Crystal & Symmetry & Case & Functional & Remark & Result & experiment \\
\hline
ordered AlP0.5Sb0.5 & No. 8 & - & LDA & - & volume 19 Å³/atom & - \\
ordered Sr0.5Ca0.5Zr0.5Ti0.5O3 & No. 216 & - & MACE-MPA-0 (machine-learned potential) & - & volume 13 Å³/atom & - \\
Er3Mn11C4 & No. 65 & - & GGA-PBE & - & lattice constant a 5.157 Å; lattice constant b 8.856 Å; lattice constant c 9.587 Å & - \\
ordered Mo0.5W0.5SSe & No. 187 & - & GGA-PBE & - & theoretical band gap 0.8 eV & Mo0.5W0.5SSe (alloy, P63/mmc): optical gap = 1.74 eV (nanostructure, UV-Vis absorbance) \\
BaCdC2O6 & No. 166 & - & MACE-MPA-0 (machine-learned potential) & - & shear modulus (Hill average) 20.10 GPa; Young's modulus (Hill average) 54.67 GPa; elastic constant C11 126.4 GPa; elastic constant C12 57.73 GPa; elastic constant C13 41.86 GPa; elastic constant C33 76.32 GPa & - \\
Ti2NbN3 & No. 47 & - & TPSS & doubtful: it includes the strain energy of another functional's geometry & formation energy -1.5 eV/atom & - \\
niobium(V) chloride (NbCl5) & No. 14 & - & PBE+D3(BJ) & - & energy relative to the I4/m structure -52.77 meV/atom & - \\
In6Ga6TeS2Se9 & No. 157 & biaxially strained by +3.6% in the (0001) plane & PET-MAD-S 1.6+D3(BJ) (machine-learned potential) & - & volume 28 Å³/atom & - \\
SbGaNP & No. 6 & - & GGA-PBEsol & - & volume 19 Å³/atom & - \\
Sc7InN8 & P2/m & - & GGA-PBE & doubtful & mean electron effective mass 0.27 m_e & - \\
rutile hafnium dioxide & No. 136 & - & SCAN & doubtful: it includes the strain energy of another functional's geometry & energy relative to the C2/m structure -35.47 meV/atom & - \\
anti-CdI2-type Ti2O & P-3m1 & at 2 GPa & GGA-PBE & - & volume 12 Å³/atom & - \\
Cu6S4SeTe & No. 156 & - & PET-MAD-S 1.6 (machine-learned potential) & - & shear modulus (Hill average) 17.92 GPa; Young's modulus (Hill average) 50.18 GPa; elastic constant C11 105.8 GPa; elastic constant C12 72.47 GPa; elastic constant C13 68.81 GPa; elastic constant C33 122.8 GPa & - \\
ordered LaTa0.5Nb0.5O4 & No. 3 & +1% uniaxial deformation along [001] & r²SCAN & - & mean electron effective mass 2.52 m_e & - \\
zinc-blende aluminum monophosphide & - & biaxially strained by -1% in the (110) plane & GGA-PBE & - & energy relative to the unstrained cell 2.323 meV/atom; mean in-plane stress, positive in tension -1.749 GPa & - \\
MgCdSSe & P3m1 & +1.2% uniaxial strain along [11-20] & GGA-PBEsol & - & mean transverse strain -0.443 % & - \\
MnCoPd3Fe3 & P-4m2 & - & SevenNet-l3i5 (machine-learned potential) & - & formation energy 0.0 eV/atom & - \\
tetragonal barium titanium oxide & No. 99 & ε = +2% along [100], all other strain components zero & r²SCAN & without LO-TO splitting & highest zone-center phonon frequency 556 cm-1 & unstrained BaTiO3 (P4mm): highest zone-centre phonon = 519 cm⁻¹ (polycrystal, Raman) \\
Co3PtGeSi3 & No. 146 & biaxially strained by -0.75% in the (11-20) plane & GGA-PBE & - & theoretical band gap 0.0 eV & - \\
FeNiB2 & Pmn21 & +0.75% uniaxial strain along [100] & CHGNet 0.3.0 (machine-learned potential) & - & volume 8 Å³/atom & - \\
TiTeSe & No. 156 & cell parameters taken from PdTeSe & optB88-vdW & doubtful & density of states within about 0.2 eV of the Fermi level 0.492 states/eV per atom & - \\
Li2VCrO4 & No. 12 & - & r²SCAN & - & net magnetic moment 0.0 μB/atom & - \\
perovskite MgGeO3 & Pnma & +1% biaxial strain in the (001) plane, other dimensions held & GGA-PBEsol & - & energy relative to the unstrained cell 2.490 meV/atom; mean in-plane stress, positive in tension 4.737 GPa & - \\
ordered AlSe0.75S0.25 & No. 156 & biaxially strained by -1% in the (0001) plane & PBE+D3(BJ) & - & lowest optical phonon at the zone centre (negative if imaginary) 23.25 cm⁻¹ & - \\